{"compound": "RhKCl6", "space_group": "R-3, No. 148", "method": "r2SCAN+SOC", "remark": "doubtful: a missing or small moment may come from starting with too little spin, or none", "average DOS within approximately ±0.2 eV of the Fermi level [states/eV per atom]": 0.978}
{"compound": "beta-HgS", "method": "WC", "V/N [Å³ per atom]": 25.7, "experimental value": "volume = 25.05 Å³/atom (diffraction)"}
{"compound": "V2WTaS8", "space_group": "Pmm2, No. 25", "system": "ferromagnetic (010) planes stacked antiferromagnetically", "method": "BEEF-vdW", "average DOS within approximately ±0.4 eV of the Fermi level [states/eV per atom]": 0.435, "spin polarisation near the Fermi level [%]": -10.74, "maximum site-projected spin moment [μB]": 1.104}
{"compound": "ZrS", "space_group": "F-43m, No. 216", "method": "MS0", "calculated band gap [eV]": 0.00, "experimental value": "ZrS (NaCl type, Fm-3m): band gap = 0 eV (a metal, no gap)"}
{"compound": "AlCo2Ta2As", "space_group": "I-42d, No. 122", "method": "HSE06 hybrid DFT", "calculated band gap [eV]": 1.29}
{"compound": "Rb2PbCl4", "space_group": "C2/m", "method": "PET-OMat-S (machine-learned potential)", "remark": "doubtful: it relaxed to a cell whose proportions differ from the given one's by over 8%", "incompressibility [GPa]": 13}
{"compound": "AuGe4BiSb4", "space_group": "P2, No. 3", "system": "pressurized to 3 GPa", "method": "HSE06 hybrid DFT", "calculated band gap [eV]": 0.00}
{"compound": "AgNb4", "space_group": "Fmmm, No. 69", "method": "r2SCAN meta-GGA", "average DOS within approximately ±0.2 eV of the Fermi level [states/eV per atom]": 0.868}
{"compound": "Cs2SCl2Br4", "space_group": "I4/mmm, No. 139", "method": "WC", "remark": "doubtful", "hole eff. mass (directional harmonic avg.) [m0]": 1.218}
{"compound": "φ-In2Ag", "space_group": "I4/mcm, No. 140", "method": "revTPSS", "average DOS within approximately ±0.2 eV of the Fermi level [states/eV per atom]": 0.405}
{"compound": "Zr4N2O5", "space_group": "I4cm", "method": "DD-r2SCANH", "calculated lowest direct band-gap energy E_dir [eV]": 4.135}
{"compound": "Y2S3", "space_group": "Fddd, No. 70", "system": "in the Sc2S3 lattice", "method": "HSE06 hybrid DFT", "calculated lowest direct band-gap energy E_dir [eV]": 1.867, "median photon energy of the optical transitions [eV]": 6.633, "experimental value": "unstrained Y2S3 (monoclinic, P21/m): band gap = 2.58 eV"}
{"compound": "VSn2In3Ca3O14", "space_group": "P321, No. 150", "method": "PET-OMAD-S+D3(BJ) (machine-learned potential)", "V/N [Å³ per atom]": 13.8}
{"compound": "CdGeCl6", "space_group": "R-3", "method": "DFT (PBEsol)", "heat of formation [eV/atom]": -0.89}
{"compound": "InPd3", "space_group": "Pm-3m, No. 221", "system": "uniaxial [111] strain of +1.6%", "method": "SevenNet-l3i5 (machine-learned potential)", "V/N [Å³ per atom]": 16.7}
{"compound": "ordered Mg0.25Hg0.75S", "space_group": "R3m, No. 160", "system": "(0001)-plane biaxial strain: +0.8%", "method": "MACE-MPA-0+D3(BJ) (machine-learned potential)", "strain energy per atom [meV atom⁻¹]": 0.924, "mean in-plane stress σ_∥ (positive = tensile) [GPa]": 0.734}
{"compound": "Bi3Sb2Te2", "space_group": "C2/m, No. 12", "method": "r2SCAN meta-GGA", "average DOS within approximately ±0.2 eV of the Fermi level [states/eV per atom]": 0.283}
{"compound": "C5H5FIN", "space_group": "P2_1/m, No. 11", "system": "pressurized to 1.5 GPa", "method": "HSE06+D3", "unit cell dimension a [Å]": 6.620, "b [Å]": 5.965, "cell parameter along the c axis [Å]": 8.275, "density ρ [g/cm^3]": 2.341, "average nearest-neighbor distance [Å]": 1.207, "min. C–1NN distance [Å]": 1.077}
{"compound": "RhBaO6Br", "space_group": "P312, No. 149", "method": "DFT (PBEsol)", "wavenumber of the lowest-lying optical phonon at the Brillouin zone centre (negative if imaginary) [1/cm]": 93.56}
{"compound": "MoNi4Cu", "space_group": "I422", "method": "EAM (force field)", "wavenumber of the lowest-lying optical phonon at the Brillouin zone centre (negative if imaginary) [1/cm]": -74.18}
{"compound": "VNi", "space_group": "Pmma", "method": "SevenNet-0 (machine-learned potential)", "elastic-constant Debye temperature T_D [K]": 333.3}
{"compound": "AlPd3", "space_group": "I4/mmm, No. 139", "method": "HSE06 hybrid DFT", "remark": "doubtful: it includes the strain energy of another functional's geometry", "heat of formation [eV/atom]": -0.77}
{"compound": "ZnCdMgSe2S", "space_group": "P1, No. 1", "system": "P1-type order, 56% pairs of dissimilar atoms", "method": "DFT (PBEsol)", "CBM effective mass [m0]": 0.13}
{"compound": "Cu3VSe4", "space_group": "I-42m", "method": "DFT (PBEsol)", "V/N [Å³ per atom]": 20.3}